PET-OMAD-S (machine-learned potential) run on K4Cu2AsSb in Amm2 (remark: without LO-TO splitting) finished: top optical phonon = 275 cm⁻¹
DFT-PBEsol run on ordered MgGeP0.5Sb1.5 in C2, #5 finished: volume = 28.5 Å³ per atom
DFT-r2SCAN run on post-perovskite Fe2O3 in Cmcm, #63, (001) biaxial strain, ε = -2.4% (remark: doubtful) finished: energy relative to the unstrained cell = 12.10 meV/atom
DFT-r2SCAN run on ordered Ba0.5Ca0.5Mn2As2 in Pm, #6, (001) biaxial strain, ε = +1% finished: density of states within about 0.2 eV of the Fermi level = 0.473 states/eV per atom, largest spin moment on one atom = 3.771 μB
DFT-PBEsol run on NbMo6 in R-3m, #166 finished: volume = 15.6 Å³ per atom
MS0 run on V2Pt3S4Se6 in P3m1, #156 finished: calculated band gap = 0.00 eV
WC run on Ni2AgPb in I4/mmm, #139 (remark: doubtful: it includes the strain energy of another functional's geometry) finished: energy relative to the I4/mmm structure = 0.33 meV/atom
DFT-PBEsol run on ordered Ga0.5Al0.5Bi in Cm, #8 finished: volume = 31.9 Å³ per atom
PET-OMAD-S (machine-learned potential) run on K3TaSe4 in I-42m, #121 (remark: without LO-TO splitting) finished: top optical phonon = 275 cm⁻¹
PET-OMat-S (machine-learned potential) run on SrCoNi4 in P-6m2 (remark: without LO-TO splitting) finished: top optical phonon = 266 cm⁻¹
DFT-r2SCAN run on MgCu4In in F-43m, #216 finished: lattice constant a = 6.989 Å, density = 7.651 g/cm³, mean distance to the nearest neighbour = 2.609 Å [lab value: a = 7.059 Å (X-ray diffraction)]
DFT-r2SCAN run on La2CuO4 in Cmce, #64, +1.5% uniaxial deformation along [010] finished: volume = 13.7 Å³ per atom [lab value: unstrained La2CuO4 (Cmce): volume = 13.58 Å³/atom (diffraction)]
PET-OMat-S (machine-learned potential) run on Re3Pt12Ni in P4/mmm, #123 finished: volume = 15.2 Å³ per atom
r2SCAN+rVV10 run on ordered HfRuSi0.5Ge1.5 in Amm2, #38, lattice parameters set to Hf2Ni2SiGe3 values finished: density of states within about 0.2 eV of the Fermi level = 0.475 states/eV per atom
rev-vdW-DF2 run on Sc4ZrZn5 in P4/mmm, #123 finished: density of states within about 0.2 eV of the Fermi level = 0.969 states/eV per atom
DFT-PBEsol run on Fe5Ni3 in I4/mmm finished: net moment = 1.90 μB per atom [lab value: Fe0.625Ni0.375 (alloy): saturation moment per atom = 1.914 μB (2 K, mean moment, mainly fcc)]
DFT-r2SCAN run on FeVP2O8F2 in P-1, #2 finished: largest spin moment on one atom = 4.212 μB
DFT-r2SCAN run on La2Rh4FeSb3 in P-4m2 finished: volume = 20.8 Å³ per atom
DFT-PBEsol run on Rh3Pd in Imm2 finished: density = 12.48 g/cm³, mean distance to the nearest neighbour = 2.669 Å, lattice constant a = 2.704 Å, lattice constant b = 8.764 Å, lattice constant c = 4.661 Å, mean distance from the Rh site to its 12 nearest neighbours = 2.692 Å
DFT-r2SCAN run on MnPd2Pt9 in P4/mmm, #123 finished: density = 18.56 g/cm³, mean distance to the nearest neighbour = 2.760 Å, lattice constant a = 3.917 Å, lattice constant c = 11.80 Å, mean distance from the Pd site to its 12 nearest neighbours = 2.783 Å
r2SCAN+D3(BJ) run on W3ReS8 in P-6m2, +1.5% biaxial strain in the (0001) plane, other dimensions held finished: density of states within about 0.4 eV of the Fermi level = 0.286 states/eV per atom, energy relative to the unstrained cell = 5.474 meV/atom, mean in-plane stress, positive in tension = 3.429 GPa
SevenNet-l3i5 (machine-learned potential) run on Cr2SbTe6 in P-31m, #162 (remark: doubtful: it relaxed to a cell whose proportions differ from the given one's by over 8%; without LO-TO splitting) finished: top optical phonon = 214 cm⁻¹
PET-OMat-S+D3(BJ) (machine-learned potential) run on Ba2Cu4Sn2SeS5Te2 in P1 finished: bulk modulus = 38 GPa
DFT-HSE06 run on chalcopyrite AgAlTe2, (100) biaxial strain, ε_∥ = +3%, ε_⊥ = 0 finished: mean distance to the nearest neighbour = 2.722 Å, shortest distance from Al to its first shell of neighbours = 2.671 Å, longest distance from Al to its first shell of neighbours = 2.676 Å
rev-vdW-DF2 run on 1T-HfS2 in P-3m1, -1% uniaxial strain along [0001] finished: volume = 21.8 Å³ per atom
EAM (force field) run on Ti3Cu4 in I4/mmm, #139, +1.5% uniaxial deformation along [110] finished: volume = 14.5 Å³ per atom [lab value: unstrained Ti3Cu4 (I4/mmm): volume = 13.86 Å³/atom (diffraction)]
DFT-r2SCAN run on B2Sc3N4P in I-4m2, #119 finished: hole mass (harmonic mean over directions) = 0.613 m_e
mBEEF run on Ta3WAl12 in Immm, #71, (001) biaxial strain, ε = +2% finished: density of states within about 0.4 eV of the Fermi level = 0.287 states/eV per atom
r2SCAN+rVV10 run on NiSbSe4 in C2/m, #12, 1 GPa finished: longest distance from Se to its first shell of neighbours = 2.438 Å, change in volume = -2.511 %
DFT-HSE06 run on Al3BN2P2 in P3m1, #156 finished: calculated band gap = 0.00 eV
DFT (LDA) run on ordered Mg0.25Cd0.75O in Cmmm, #65, Imma atomic arrangement (remark: doubtful: it includes the strain energy of another functional's geometry) finished: energy relative to the Cmmm order = 0.008 meV/atom
DFT-HSE06 run on ordered MgTe0.25Se0.25S2.5 in P-1, #2, 2 GPa finished: density of states within about 0.4 eV of the Fermi level = 0.132 states/eV per atom